Computed values

CdCl₂ (cadmium chloride), 2D sheet / DFT-LDA (remark: without LO-TO splitting) / top zone-centre optical mode: 242 cm-1
BaFCl in P4/nmm, -1.5% biaxial strain in the (100) plane / DFT (PBEsol) (remark: without LO-TO splitting) / top zone-centre optical mode: 289 cm-1
Fe-Co-Pt compound Fe₂CoPt in Cmmm / EAM (force field) (remark: without LO-TO splitting) / top zone-centre optical mode: 269 cm-1
MoTe₂ (molybdenum ditelluride), 2D sheet, +1.2% uniaxial strain along a shortest lattice vector / DFT (PBEsol) (remark: without LO-TO splitting) / top zone-centre optical mode: 296 cm-1
YGaScN3 in Cm / PET-OMAD-S (machine-learned potential) (remark: without LO-TO splitting) / top zone-centre optical mode: 647 cm-1
AlB₂ (aluminum diboride) in P6/mmm, +2.25% biaxial strain in the (10-10) plane / DFT (PBEsol) (remark: without LO-TO splitting) / top zone-centre optical mode: 975 cm-1 [experiment: unstrained AlB2 (hexagonal AlB2-type, P6/mmm): highest zone-centre phonon 980 cm⁻¹ (Raman scattering)]
Hg1 Se1 Te1 Zn1 in R3m, -2% biaxial strain in the (10-10) plane / SevenNet-l3i5 (machine-learned potential) (remark: without LO-TO splitting) / top zone-centre optical mode: 169 cm-1
VMn2Hf in Fm-3m / DFT (PBEsol) (remark: without LO-TO splitting) / top zone-centre optical mode: 249 cm-1
3R delafossite YCuO₂ / DFT (PBEsol) (remark: without LO-TO splitting) / top zone-centre optical mode: 674 cm-1
Cd7 S6 Se1 in R3m / PET-OMAD-S (machine-learned potential) (remark: without LO-TO splitting) / top zone-centre optical mode: 290 cm-1
B2 AuCd, +2.4% biaxial strain in the (001) plane / DFT (r2SCAN) (remark: without LO-TO splitting) / top zone-centre optical mode: 115 cm-1
Mn₃NiN (manganese nickel nitride) in P4/mmm / PET-OMat-S (machine-learned potential) (remark: without LO-TO splitting) / top zone-centre optical mode: 586 cm-1
L12 PdNi₃ / PET-OMat-S (machine-learned potential) (remark: without LO-TO splitting) / top zone-centre optical mode: 264 cm-1
rhombohedral BaTiO3 in R3m, +2.4% biaxial strain in the (0001) plane / PET-OMat-S+D3(BJ) (machine-learned potential) (remark: without LO-TO splitting) / top zone-centre optical mode: 526 cm-1 [experiment: unstrained BaTiO3 (R3m): highest zone-centre phonon 522 cm⁻¹ (single crystal, Raman scattering)]
ZnSe (zinc selenide) in P4/nmm, -1.5% biaxial strain in the (001) plane / PBEsol+D3(BJ)-ATM (remark: without LO-TO splitting) / top zone-centre optical mode: 253 cm-1 [experiment: unstrained ZnSe (zinc blende, F-43m): highest zone-centre phonon 205 cm⁻¹ (powder, 300 K, Raman scattering)]
Ge1 Si3 in P2/m, -1.6% biaxial strain in the (100) plane / SevenNet-0 (machine-learned potential) (remark: without LO-TO splitting) / top zone-centre optical mode: 407 cm-1 [experiment: Si0.75Ge0.25 (diamond-type random alloy, Fd-3m): highest zone-centre phonon 502 cm⁻¹ (film, 300 K, Raman scattering)]